First-principles data

## tetragonal EuRhGa (space group No. 129)
PBEsol+SOC results
total magnetic moment per atom: 2.3 μ_B/atom

## rhombohedral Mn5SSe3Te (space group No. 160), keeping the Zn5SSe3Te lattice
r2SCAN meta-GGA results
total magnetic moment per atom: 2.5 μ_B/atom

## tetragonal YCo2P2 (space group No. 139)
r2SCAN meta-GGA results
total magnetic moment per atom: 0.3 μ_B/atom

## tetragonal LaMnGe (space group No. 129)
TM results
total magnetic moment per atom: 0.6 μ_B/atom

## B2 CoFe
vdW-DF2 results
total magnetic moment per atom: 2.2 μ_B/atom
expt.: saturation moment per atom 2.42 μB (magnetization)

## VMoSe2Te2 (space group P-6m2)
rev-vdW-DF2 results
total magnetic moment per atom: 0.2 μ_B/atom

## tetragonal TiAlCo2 (space group No. 123)
DFT (PBEsol) results
total magnetic moment per atom: 0.2 μ_B/atom
expt.: TiAlCo2 (L2_1 Heusler, Fm-3m): saturation moment per atom 0.185 μB

## NbCoNiSi2 (space group I-4m2)
DFT (PBEsol) results
total magnetic moment per atom: 0.0 μ_B/atom